Simulation summary

Compound, Space group, System, Method, Remark, Result, measured
GaAlBP3, P3m1, -, HLE16, -, calculated widest gap near the Fermi level 0.943 eV; calculated gap between filled and empty levels 0.943 eV, -
Zr3Ni4Si3Ge, Imm2, -, MACE-MPA-0 (machine-learned potential), -, volume 15 Å³ per atom, -
Mg3BN3, P4/mmm, "Ge substituting for B, 1 in 8", PBEsol, doubtful, net spin moment of the cell 1 μB, -
Y6CoBiSb, P-6, -, SOGGA11, -, volume 29 Å³ per atom, -
WRh2Cu, -, "(100)-cut slab, ~8 Å thick ({110} of the parent tetragonal lattice), outermost Cu replaced by Ni", PBEsol+DMFT, -, largest lasting moment of a d shell in the paramagnet 0.209 μB; largest instantaneous moment of a d shell 1.246 μB; mass enhancement of the quasiparticles 1.183, -
HfTa2Rh3Zn6, Cmm2, -, PBEsol, -, bulk modulus 152 GPa, -
AgAlO2, Pna21, -, optB88-vdW, -, calculated widest gap near the Fermi level 0.922 eV; calculated gap between filled and empty levels 0.922 eV, band gap 2.95 eV (powder)
ZrTa3C4, R-3m, -, LDA, -, density of states within about 0.4 eV of the Fermi level 0.300 states/eV per atom, -
GeCr2VSe6, R3, -, r2SCAN, -, lattice constant a 6.463 Å; lattice constant c 17.23 Å, -
Pd2AgGa, P4/mmm, "(110)-oriented surface, slab thickness = 4.1 Å", mBEEF, doubtful: it includes the strain energy of another functional's geometry, surface energy 1.1 J/m², -
Lu5Tl3, P63/mcm, "neutral Tl-on-Lu antisite defect (Tl_Lu) (8-fold site), 32-site supercell, μ_Tl at the Tl-rich limit", PBEsol, -, formation energy 0.5 eV, -
YVO4, C2/c, "Ag substituting for V, 1 in 4", LDA+U, -, calculated widest gap near the Fermi level 1.512 eV; calculated gap between filled and empty levels 0.256 eV, undoped YVO4 (I41/amd): band gap 3.8 eV
2H-tungsten disulphide, -, -, LDA, -, calculated band gap 0.9 eV, band gap 1.35 eV (2H)
La2PtAl, R3m, "(11-20)-oriented surface, slab thickness = 6.8 Å", HSE12, doubtful: it includes the strain energy of another functional's geometry, surface energy 1.1 J/m², -
BaAgCuSb2, -, "(100)-cut slab, roughly 7 angstroms thick, using the ordered phase's crystallographic axes", PBEsol, -, work function 4.0 eV, -
MoSTe, Pnma, "N substituting for S, 1 in 8", r2SCAN+D3(BJ), -, substitution energy 1.7 eV, -